DFT results

trigonal ZnCd2Se3 [P3m1] was studied in HSE, where its computed direct gap Eg,dir equals 1.579 eV. As measured, ZnCd2Se3 (alloy, P63mc) has a band gap of 1.99 eV (295 K, photoluminescence).
trigonal BaSrGa4O8 [P-31m] was studied in GGA-PBEsol, where its VRH shear modulus G equals 37.77 GPa, its Hill-averaged Young's modulus equals 100.5 GPa, its elastic stiffness c11 equals 156.9 GPa, its elastic stiffness c12 equals 97.72 GPa, its elastic stiffness c13 equals 60.30 GPa and its elastic stiffness c33 equals 145.4 GPa.